Simulation summary

Q: What does B3LYP give for Cu<sub>16</sub>Zn<sub>8</sub>ThGe<sub>7</sub>S<sub>32</sub> [Cm]?
A: The mean atomic volume is 20.2 A^3/atom.

Task: estimate the r2SCAN+rVV10 result for CaCd<sub>5</sub>As<sub>2</sub>Cl<sub>6</sub> [P-3m1].
Answer: mean atomic volume 27.3 A^3/atom

Q: What does r²SCAN give for Ni<sub>3</sub>ZnGa<sub>2</sub> [P6/mmm]?
A: The mean atomic volume is 13.9 A^3/atom.

Q: What does r²SCAN give for Y<sub>2</sub>Se<sub>3</sub> [Fddd]?
A: The mean atomic volume is 29.1 A^3/atom.

Q: What does r2SCAN+rVV10 give for wurtzite CuI [P63mc]?
A: The mean atomic volume is 26.7 A^3/atom.
As measured, it has a volume of 28.51 Å³/atom (diffraction).

Task: estimate the r2SCAN+rVV10 result for CaScInTeSe<sub>6</sub> [C2].
Answer: mean atomic volume 27.4 A^3/atom

Q: What does r²SCAN give for MnCoPd2 [Fm-3m]?
A: The mean atomic volume is 14.3 A^3/atom.

Q: What does r2SCAN+U give for V<sub>2</sub>MoO<sub>7</sub> [P-1]?
A: The mean atomic volume is 12.3 A^3/atom.

Task: estimate the r²SCAN result for CaGe<sub>2</sub> [P-3m1].
Answer: mean atomic volume 23.0 A^3/atom

Task: estimate the r²SCAN result for GdGe39PSe8S31 [#1].
Answer: mean atomic volume 22.8 A^3/atom

Task: estimate the PBEsol result for Ba<sub>5</sub>Sc<sub>2</sub>Nb<sub>14</sub>O<sub>23</sub>F<sub>2</sub> [I4/mmm].
Answer: mean atomic volume 13.4 A^3/atom

Q: What does r2SCAN+rVV10 give for Ba<sub>2</sub>N [Fd-3m]?
A: The mean atomic volume is 33.3 A^3/atom.
In experiments on Ba2N (R-3m), the volume is 35.03 Å³/atom (293 K, diffraction).

Task: estimate the r²SCAN result for Z-phase CrTaN [P4/nmm].
Answer: mean atomic volume 11.1 A^3/atom

Q: What does r²SCAN give for half-Heusler ScPtSb [F-43m]?
A: The mean atomic volume is 21.4 A^3/atom.

Task: estimate the r²SCAN result for ZrTiNi<sub>2</sub>Ge<sub>2</sub> [P-4m2].
Answer: mean atomic volume 15.8 A^3/atom

Q: What does HSE06 give for Rb<sub>2</sub>Zn<sub>2</sub>BeSe<sub>4</sub> [Ibam]?
A: The mean atomic volume is 26.0 A^3/atom.

Q: What does r²SCAN give for In<sub>8</sub>Ga<sub>6</sub>AlMoF<sub>32</sub> [P-1]?
A: The mean atomic volume is 15.4 A^3/atom.

Q: What does r²SCAN give for GdCu<sub>5</sub>In [R-3m]?
A: The mean atomic volume is 15.3 A^3/atom.

Task: estimate the r²SCAN result for CsSiAsTe [C2/c].
Answer: mean atomic volume 35.2 A^3/atom

Q: What does r2SCAN+rVV10 give for Th<sub>2</sub>GeSe [I4<sub>1</sub>/amd]?
A: The mean atomic volume is 27.1 A^3/atom.

Task: estimate the r²SCAN result for Pd<sub>3</sub>Te<sub>2</sub>Se<sub>6</sub> [R-3].
Answer: mean atomic volume 23.4 A^3/atom

Task: estimate the r²SCAN result for Zn<sub>3</sub>In<sub>2</sub>O<sub>6</sub> [R3m].
Answer: mean atomic volume 12.7 A^3/atom

Task: estimate the HSE06 result for Cs<sub>4</sub>BeGa<sub>3</sub>Ti<sub>3</sub>O<sub>12</sub>(AsO<sub>4</sub>) [P1].
Answer: mean atomic volume 18.3 A^3/atom

Task: estimate the r²SCAN result for K2Ba5Nb8O26 [Immm].
Answer: mean atomic volume 15.0 A^3/atom

Task: estimate the r²SCAN result for Sr<sub>2</sub>InMoO<sub>5</sub>N [Cmc2<sub>1</sub>].
Answer: mean atomic volume 16.6 A^3/atom

Task: estimate the r²SCAN result for pyrite-type RhO<sub>2</sub>.
Answer: mean atomic volume 9.5 A^3/atom

Q: What does r2SCAN+rVV10 give for MgIn<sub>4</sub>Te<sub>4</sub> [R-3m]?
A: The mean atomic volume is 32.2 A^3/atom.

Task: estimate the r²SCAN result for LN-type ZnSnO<sub>3</sub>.
Answer: mean atomic volume 11.2 A^3/atom

Task: estimate the r²SCAN result for Ba4Pt6O19 [I23].
Answer: mean atomic volume 14.3 A^3/atom

Task: estimate the r2SCAN+rVV10 result for (H3O)6Sn2SbCl18·24H2O [P-1].
Answer: mean atomic volume 11.0 A^3/atom

Task: estimate the r²SCAN result for Ni5As4Te2 [P-3m1].
Answer: mean atomic volume 17.2 A^3/atom

Task: estimate the r2SCAN+D4 result for Te<sub>2</sub>SO<sub>7</sub> [Pmn2<sub>1</sub>].
Answer: mean atomic volume 14.4 A^3/atom
In the lab, it shows a volume of 14.33 Å³/atom (diffraction).